Simulation summary

PBE+D3(BJ) gives LiInTe2(11-20) in P3m1 (thickness t = 4.5 Å) an ionization potential of 5.8 eV.

DFT (LDA) gives Zn3S2Se(100) in Imm2 (thickness t = 7.6 Å) an ionization potential of 6.1 eV.

PBE+D4 predicts that a 2D sheet of rhombohedral Sb2Se3 in R-3m (layer number N = 1) has an ionization potential of 5.4 eV. As measured, Sb2Se3 (orthorhombic, Pbnm setting, Pnma) has an ionisation energy of 5.13 eV ((100) face, XPS valence band edge and secondary electron cut-off).

PBE+D3 predicts that a 2D sheet of BiSbSTe2 in R3m (layer number N = 1) (remark: doubtful) has an ionization potential of 4.9 eV.

DFT-PBE predicts that the (11-20) surface of MgCdZnO3 in P3m1 (6.7 Å film) has an ionization potential of 5.6 eV.

DFT-PBE gives Sc2InN3(10-10) in P-3m1 (thickness t = 8.4 Å) an ionization potential of 3.4 eV.

optB88-vdW gives the (110) surface of SnS2 in Pa-3 (4.5 Å film) an ionization potential of 6.1 eV. In the lab, SnS2 (P-3m1) shows an ionisation energy of 6.44 eV (single crystal, 300 K, slight surface contamination, possible band bending, XPS).

DFT-r2SCAN predicts that GaAl2Sb2As(100) in Imm2 (thickness t = 8.6 Å) has an ionization potential of 5.2 eV.

DFT-PBEsol gives the (100) surface of monoclinic InGaO3 in C2/m (12.7 Å film) an ionization potential of 6.7 eV.

DFT-PBE gives the (11-20) surface of PbSnSe2 in R-3m (13.0 Å film) an ionization potential of 4.6 eV.

PW91 predicts that a (11-20) slab of ZnSiAsSb (≈8-Å-thick layer with the outermost As substituted by P, indices in the ordered crystal's lattice basis) has an ionization potential of 5.0 eV.

DFT-HSE06 gives a 2D sheet of LaYGeI2 in R3m (layer number N = 1) (remark: doubtful) an ionization potential of 5.1 eV.

HSEsol gives a 2D sheet of GeSb2SeTe3 in R3m (layer number N = 1) (remark: doubtful) an ionization potential of 4.6 eV.

HSE06@PBE predicts that a 2D sheet of In2GaS3 has an ionization potential of 6.8 eV.

PBE0@PBE predicts that a 2D sheet of SbBr3 in R-3 (2-layer) has an ionization potential of 7.7 eV.

SCAN gives a neutral Se-on-S antisite (site 3 of 5) in a sheet of TiSn3S7Se (36 atoms/cell) an ionization potential of 6.7 eV.

r²SCAN+rVV10 predicts that a sheet of Mo2SeS3 in Cm (2 layers) (remark: doubtful) has an ionization potential of 5.1 eV.

DFT-PBE gives HfSnO4(010) in P2_1/c (thickness t = 4.8 Å) an ionization potential of 7.7 eV.

DFT-PBEsol predicts that orthorhombic SrHfO3(100) in Pnma (thickness t = 8.6 Å) has an ionization potential of 5.9 eV.

HSE06@PBE predicts that InGaAlAs3(010) in Imm2 (thickness t = 6.2 Å) has an ionization potential of 5.4 eV.

DFT (LDA) predicts that ordered Cd0.75Hg0.25Te(010) in Cm (thickness t = 9.2 Å) has an ionization potential of 5.4 eV.

DFT (LDA) gives the (001) surface of Sc2GaN3 in I4/mmm (19.7 Å film) an ionization potential of 3.9 eV.

PBE+D3(BJ) gives a 2D sheet of SnGe2S3Se3 in P31m (3-layer) (remark: doubtful) an ionization potential of 5.4 eV.

DFT-PBEsol predicts that the (100) surface of La2GaAlO6 in I4/m (8.1 Å film) has an ionization potential of 6.2 eV.